formula; symmetry; case; method; remark; ω_max(Γ) [cm⁻¹]; measured
CdAlSbSe; No. 160; -; r2SCAN; without LO-TO splitting; 342; -
RuRh; No. 187; -; PET-OMAD-S (machine-learned potential); without LO-TO splitting; 250; -
Fe7Al2; P-3m1; +3.6% biaxial strain in the (0001) plane, other dimensions held; EAM (force field); without LO-TO splitting; 309; -
zinc-blende SiGe; -; +3.6% uniaxial strain along [001], other dimensions held; r2SCAN; without LO-TO splitting; 401; Si0.5Ge0.5 (diamond-type random alloy, Fd-3m): highest zone-centre phonon = 490 cm⁻¹ (film, 300 K, Raman scattering)
Hf3TaO; No. 221; +4.5% uniaxial strain along [110], other dimensions held; r2SCAN; without LO-TO splitting; 465; -
BaPt3; No. 166; -3% uniaxial strain along [11-20]; r2SCAN; without LO-TO splitting; 189; -
SnBr2I2; C2/c; at 3 GPa; rVV10; without LO-TO splitting; 244; -
LiCu3TiTe4; No. 215; -; r2SCAN; without LO-TO splitting; 317; -
Cd4Al3GaAs4O4; P1; -; PBEsol; without LO-TO splitting; 661; -
Ca2ZrMnO6; No. 225; on the lattice of Sr2ZrMnO6; HSE06; without LO-TO splitting; 848; -
MgIn2GeN4; No. 121; on the lattice of MgIn2SnN4; HSE06; without LO-TO splitting; 644; -
AlGa3P4; No. 156; +5.4% shear strain between [0001] and [1-100]; HSE06; without LO-TO splitting; 453; -